[r²SCAN] Np₃Ni₂₀B₆ in No. 225: volume = 11 Å³ per atom
[r²SCAN] Th₂Cu₂ZnGe in No. 187: net moment = 0.0 μB per atom
[r²SCAN] Zr2NiSi2 in C2/m: energy of formation = -1.0 eV per atom
[r²SCAN] Ho₂Pd₃Sb₂ in No. 224: density = 9.98 g/cm³, energy above competing phases = 135 meV/atom, states at Fermi level = 0.24 per eV per atom
[r²SCAN] TiCrB₂ in No. 26: volume = 9 Å³ per atom
[the Hubbard-I limit (on PBEsol, with multiplets scaled to measurement)] SmBiS in No. 129: height of the empty 4f level above the Fermi level = 0.50 eV, valence of the lanthanide in the Hubbard-I limit = 3
[HSE06] NdO(OH) in No. 11 (remark: 4f levels left out): theoretical band gap = 5.5 eV
[r2SCAN+D3] Hg₁₁Br₄Cl₂ in No. 12: net moment = 0.0 μB per atom
[r²SCAN] KNaMnI4 in I-4: largest atomic moment = 4.45 μB, magnetisation = 0.16 T, lead of parallel spins over the best other order = 0.0 meV per magnetic atom
[PBE] K₂SiH₇ in No. 166: density = 1.47 g/cm³, energy above competing phases = 16 meV/atom, cohesive energy = 2.36 eV/atom
[HSE06] Cs₂AuCl₄ in No. 65: energy of formation = -1.4 eV per atom
[HSE06, on the structure from r2SCAN+rVV10] SrCaNCl in No. 166: electronic permittivity in HSE06 = 4.13